Calculated properties

We ran WC+SOC on GaInYLa (space group P4mm) and found that its density of states within about 0.2 eV of the Fermi level is 0.635 states/eV per atom and its mean Fermi velocity is 3.652 10⁵ m/s.

As measured, unstrained Pd3In (I4/mmm) has a = 4.1, c = 7.476 Å. When TiAl3-type Pd3In (space group I4/mmm) (-1% biaxial strain in the (110) plane) is calculated with r²SCAN, the lattice constant a is 4.129 Å, the lattice constant c is 7.446 Å, the density is 11.36 g/cm³, the mean distance to the nearest neighbour is 2.780 Å, the shortest distance from Pd to its first shell of neighbours is 2.780 Å and the longest distance from Pd to its first shell of neighbours is 2.952 Å.

We ran LDA on WCo (space group Pm-3m) (on the lattice of CoFe) and found that its density of states within about 0.2 eV of the Fermi level is 1.313 states/eV per atom and its largest spin moment on one atom is 0.000 μB.

In experiments on unstrained Ta2ZnO6 (Pbcn), the band gap is 4.36 eV. We ran GGA-PBEsol on Ta$_{2}$ZnO$_{6}$ (space group P4$_{2}$/mnm) (-1.5% uniaxial strain along [001]) and found that its computed band gap is 2.98 eV.

We ran GGA-PBEsol on HfBC (space group P6$_{3}$/mmc) and found that its density of states within about 0.2 eV of the Fermi level is 0.374 states/eV per atom, its shear modulus (Hill average) is 188.3 GPa, its Young's modulus (Hill average) is 458.8 GPa, its elastic constant C11 is 611.4 GPa, its elastic constant C12 is 126.3 GPa and its elastic constant C13 is 165.8 GPa.

We ran r2SCAN-L on PtRb$_{2}$F$_{4}$Cl$_{2}$ (space group I4/mmm) and found that its volume is 20.0 Å³/atom.

When AlCl₃ (space group R-3) (under 1.5 GPa) is calculated with vdW-DF2, the computed smallest direct gap is 5.037 eV.

We ran r²SCAN on TlAsF$_{4}$ (space group C2) and found that its computed smallest direct gap is 4.956 eV.

When Co$_{3}$Si (space group P6$_{3}$/mmc) (+2.4% uniaxial strain along [0001], other dimensions held) is calculated with GFN1-xTB (tight binding), the energy relative to the unstrained cell is 8.151 meV/atom and the uniaxial stress, positive in tension is 8.194 GPa.

We ran optPBE-vdW on PtPd3 (space group Cmmm) (remark: without LO-TO splitting) and found that its highest zone-center phonon frequency is 217 cm-1.

We ran MACE-MPA-0 (machine-learned potential) on PtCoHf$_{2}$Ge$_{2}$ (space group P3m1) and found that its elastic constant C44 is 78.97 GPa, its Poisson's ratio (Hill average) is 0.306, its longitudinal speed of sound in a polycrystal is 4.351 km/s, its transverse speed of sound in a polycrystal is 2.298 km/s and its elastic Debye temperature is 298.2 K.

We ran GGA-PBEsol on Cu$_{2}$GaScO$_{4}$ (space group P-6m2) (2 + 2 superlattice) and found that its volume is 11.8 Å³/atom.

We ran r²SCAN on AlHg$_{2}$CuSe$_{4}$ (space group I-4) and found that its lowest optical phonon at the zone centre (negative if imaginary) is 29.20 cm⁻¹.

We ran HSEsol on Pt$_{2}$Ge (space group I4/mmm) and found that its density of states within about 0.2 eV of the Fermi level is 0.215 states/eV per atom and its mean Fermi velocity is 12.53 10⁵ m/s.

As measured, unstrained HgS (α (cinnabar), P3121) has a band gap of 2.03 eV (298 K, direct). When cinnabar (HgS) (+1.5% uniaxial strain along [0001], other dimensions held) is calculated with GW (G₀W₀@HSE06), the computed smallest direct gap is 2.741 eV.

We ran GGA-PBEsol on InCuAg$_{2}$ (space group I4/mmm) (remark: without LO-TO splitting) and found that its highest zone-center phonon frequency is 172 cm-1.